Calculated properties

Crystal, Symmetry, System, experiment, Method, Theoretical lowest direct bandgap [eV]
SnO₂, P4₂/nmc, -, "SnO2 (rutile, P42/mnm): band gap = 3.8 eV (powder, UV-vis-NIR diffuse reflectance)", GW (G₀W₀@PBE), 1.935
LiBS₂, P3m1, -, -, HSE06 hybrid DFT, 2.280
orthorhombic Ba₂SiO₄, -, -, -, HSE06@PBE, 6.654
ordered Mg₀.₅Zn₀.₅SiO₃, R3, "-3.6% uniaxial strain along [11-20], other dimensions held", -, DFT (PBEsol), 4.980
ordered Cd₀.₆Zn₀.₄S₀.₆Se₀.₄, Cm, +2.25% uniaxial strain along [001], -, MS2, 1.284
TaKO₂S, P4/mmm, at 10 GPa, -, GW (G₀W₀@PBE), 2.010
tetragonal TiPbO₃, -, at 2.5 GPa, -, GW (G₀W₀@LDA), 3.397
ordered CsSn₀.₅Ge₀.₅Br₃, P4/mmm, on the lattice of Cs2SnGeI6, "unstrained CsSn0.5Ge0.5Br3 (alloy, Pm-3m): band gap = 1.9 eV (diffuse reflectance)", PBEsol0, 2.252